Simulation summary

Q: What does HSE06@PBE give for a sheet of Ga8Se7S [Cm] (2 layers) (remark: doubtful)?
A: The electron affinity is 3.60 eV.

Q: What does PBE give for the (100) surface plane of BeZn4Se5 [I-4m2, #119] (4.0 Å film)?
A: The ionization potential is 5.76 eV.

Task: estimate the MEAM (force field) result for the (10-10) surface plane of CoMn [R-3m, #166] (3.5 Å film).
Answer: surface energy 1.72 J/m2

Task: estimate the MACE-MPA-0+D3(BJ) (machine-learned potential) result for a sheet of WMoS4 [C2/m] (3 layers).
Answer: cleavage energy 0.52 J/m2

Task: estimate the LDA result for In2AlPAs2 [Cm, #8].
Answer: calculated band gap 0.67 eV

Task: estimate the HSE06@PBE result for a 2D sheet of Sb2Se3 [Pnma, #62] (3 layers).
Answer: ionization potential 5.25 eV
When Sb2Se3 (orthorhombic, Pbnm setting, Pnma) is measured, the ionisation energy is 5.13 eV ((100) face, XPS valence band edge and secondary electron cut-off).

Task: estimate the LDA+SOC result for a 2D sheet of Ge2SeS.
Answer: ionization potential 4.90 eV

Task: estimate the r2SCAN+rVV10 result for a 2D sheet of bulk Janus 3R-MoSSe (2 layers) (remark: doubtful).
Answer: electron affinity 4.98 eV

Task: estimate the LDA result for the (10-10) surface of GaSe [P63/mmc] (13.1 Å film) (remark: doubtful: it includes the strain energy of another functional's geometry).
Answer: surface energy 0.55 J/m2

Task: estimate the RPBE result for Ru3Ga [P63/mmc, #194].
Answer: magnetic moment 0.20 μB/atom

Q: What does LDA give for a sheet of WMoTe4 (under +0.8% of biaxial strain in its plane)?
A: The electron affinity is 4.15 eV.

Task: estimate the r²SCAN result for In4SbAs3 [Cm, #8].
Answer: formation energy -0.34 eV/atom

Q: What does PBE give for Li2AgIn2 [R3m, #160]?
A: The volume is 19.7 Å³/atom.

Task: estimate the PBEsol result for the (010) surface plane of CsI3 [Pnma, #62] (13.6 Å film).
Answer: ionization potential 5.66 eV

Task: estimate the LAK result for the (010) surface plane of GaAl2Sb3 [Imm2, #44] (19.6 Å film) (remark: doubtful: it includes the strain energy of another functional's geometry).
Answer: surface energy 0.69 J/m2

Q: What does PBE give for gallium-site zinc (Zn(Ga)) (site 1 of 2) in Ga2AlSb3 [P3m1, #156] (12.5% Zn)?
A: The lattice constant a is 4.385 Å, the lattice constant c is 10.78 Å, the mean distance from the doped site to its 4 nearest neighbours is 2.655 Å and the change in volume per atom is -0.558 %.